DFT results

[PBEsol] alpha-silver gallate: volume = 11.9 Å³ per atom; vs observed: AgGaO2 (Pna21): volume = 13.59 Å³/atom (293 K, diffraction)
[r2SCAN] tetragonal AlRuTi2 in P4/mmm: volume = 15.1 Å³ per atom
[RPBE+D3+SOC] rock salt magnesium selenide, uniaxial strain ε = +3% along [110]: volume = 20.9 Å³ per atom
[MS2] trigonal GaBP2 in P3m1, +2% isotropic strain within the (0001) plane: volume = 16.5 Å³ per atom
[LDA] cubic Y3LaAs4 in Pm-3m: volume = 24.4 Å³ per atom
[LDA] B2 ScMg in Pm-3m: volume = 21.6 Å³ per atom
[PET-OMAD-S+D3(BJ) (machine-learned potential)] BeTe in F-43m: volume = 21.3 Å³ per atom
[SevenNet-0 (machine-learned potential)] Pt2In3 in P-3m1: volume = 20.9 Å³ per atom
[PBEsol] cubic Hg2S in Pn-3m: volume = 35.0 Å³ per atom
[EAM (force field)] 4H-metallic silver: volume = 17.2 Å³ per atom; vs observed: volume = 18.04 Å³/atom (diffraction)
[MACE-MPA-0 (machine-learned potential)] tetragonal NiCaBN in P4/nmm: volume = 11.8 Å³ per atom
[PET-MAD-S 1.6 (machine-learned potential)] tetragonal ordered Ga0.25Al0.5In0.25N in I-42m: volume = 11.8 Å³ per atom
[PBEsol] cubic ordered Sr0.25Ca0.75F2 in Pm-3m: volume = 14.0 Å³ per atom
[LDA] Na in P63/mmc: volume = 33.4 Å³ per atom; vs observed: volume = 37.81 Å³/atom (5 K, diffraction)
[PBEsol] tetragonal NbTiTaN3 in I4mm: volume = 10.1 Å³ per atom
[PBE] bcc elemental tantalum, -1.5% isotropic strain within the (001) plane: volume = 18.1 Å³ per atom; vs observed: unstrained Ta (Im-3m): volume = 18.06 Å³/atom (diffraction)